Simulation summary

Formula, Symmetry, System, experiment, Theory, Result
rhombohedral BaB6C15N3, "R32, No. 155", -, -, r2SCAN, G-modulus 62 GPa; Young's modulus (Y) 150 GPa
chalcopyrite lithium gallium ditelluride, -, -, band gap = 2.31 eV (chalcopyrite), HSE06, "calculated smallest direct band-gap energy Eg,dir 2.64 eV; bandgap calculated with spin–orbit coupling (SOC) 2.24 eV"
tetragonal Ti6C2N, "P42/mnm, No. 136", -, -, r2SCAN, magnetic moment 0.0 μB/atom
In4GeS3, I4/mmm, (100) surface, -, r2SCAN, work function φ 4.2 eV
orthorhombic mercury(II) iodide nitrate (Hg(NO3)I), "Pnma, No. 62", -, -, r2SCAN+D4, crystal density 5.27 g cm⁻³; decomposition energy (negative if stable) -16 meV atom⁻¹
monoclinic CeIr3B, "Cm, No. 8", -, -, r2SCAN, crystal density 15.73 g cm⁻³; decomposition energy (negative if stable) 11 meV atom⁻¹; cohesive energy per atom 7.03 eV per atom; DOS at EF 0.69 per eV per atom
WAs2O7, P1, -, -, r2SCAN+U, G-modulus 18 GPa; Young's modulus (Y) 44 GPa
rhombohedral Li2Hf3N4, "R-3m, No. 166", -, -, r2SCAN, crystal density 10.51 g cm⁻³; decomposition energy (negative if stable) 40 meV atom⁻¹; cohesive energy per atom 6.18 eV per atom; DOS at EF 0.21 per eV per atom
CdPtO2(OH)2, P21/c, -, -, r2SCAN+rVV10, bulk elastic modulus 166 GPa
Hf4InPb2N2, P63/mmc, -, -, r2SCAN, formation energy from the elements -0.9 eV per atom
orthorhombic dihafnium nitride (Hf2N), "Pnnm, No. 58", isolated O solute atom, -, r2SCAN, solution energy of O on the N site -5.37 eV; N-site substitutional solution enthalpy of O at solute saturation 0.27 eV; volume change per O atom substituting for N -0.3 Å^3
Ca2SnS4, Pnma, -, -, r2SCAN, magnetic moment 0.0 μB/atom
tetragonal Lu2O2Te, "I4/mmm, No. 139", -, -, HSE06, "calculated smallest direct band-gap energy Eg,dir 2.88 eV"
rhombohedral Ta4C3(10-17), "R3m, No. 160", -, -, r2SCAN, γ_surf 2.6 J/m2
monoclinic Pd3Bi4(001), "C2/m, No. 12", -, -, r2SCAN, work function φ 4.3 eV
orthorhombic lithium perchlorate (LiClO4), "Pnma, No. 62", -, "volume = 11.91 Å³/atom (173 K, diffraction)", r2SCAN, volume per atom 12 Å³/atom
Sr3Zn2Ga2As2O5, I4/mmm, -, -, r2SCAN, volume per atom 15 Å³/atom
cubic Y2Co2O7, "Fd-3m, No. 227", -, -, r2SCAN+U, magnetic moment 0.0 μB/atom
orthorhombic Y4N2Te3, "Pnnm, No. 58", -, -, r2SCAN, G-modulus 37 GPa; Young's modulus (Y) 92 GPa
cubic Cs2NaLaH6, "Fm-3m, No. 225", -, -, HSE06, "calculated smallest direct band-gap energy Eg,dir 3.42 eV; bandgap calculated with spin–orbit coupling (SOC) 3.20 eV; crystal density 3.30 g cm⁻³; decomposition energy (negative if stable) 130 meV atom⁻¹"
orthorhombic Li2AgI3, "Cmc21, No. 36", -, -, HSE06, calculated band gap 4.2 eV
orthorhombic Mn2B, Fddd, (010) surface, -, r2SCAN, work function φ 3.9 eV
monoclinic Hf6Ge7Se7, "P2/c, No. 13", -, -, r2SCAN+rVV10, volume per atom 19 Å³/atom
orthorhombic MoAlSi, "Fdd2, No. 43", -, -, r2SCAN, magnetic moment 0.0 μB/atom
orthorhombic Ba4As2Se, "Pbam, No. 55", -, -, r2SCAN, volume per atom 39 Å³/atom
trigonal Sc2Ta3Hg2C4, "P-3m1, No. 164", -, -, r2SCAN, G-modulus 69 GPa; Young's modulus (Y) 180 GPa
rhombohedral ordered Na0.5Li0.5BiTeSe, "R-3m, No. 166", -, -, r2SCAN+rVV10, formation energy from the elements -0.7 eV per atom
CaGaAlSi, P-3m1, -, -, PBEsol, volume per atom 21 Å³/atom
tetragonal Sr23HgSi8O40, "P4, No. 75", -, -, r2SCAN, bulk elastic modulus 82 GPa
tetragonal Co3Ga2Sb, "P4/nmm, No. 129", -, -, r2SCAN, formation energy from the elements 0.0 eV per atom
Zn2SnSiAs4, I-42m, -, -, r2SCAN+rVV10, formation energy from the elements -0.2 eV per atom
MgCr2O4, Fd-3m, -, density = 4.43 g/cm³, r2SCAN, crystal density 4.42 g cm⁻³; decomposition energy (negative if stable) -48 meV atom⁻¹; cohesive energy per atom 5.50 eV per atom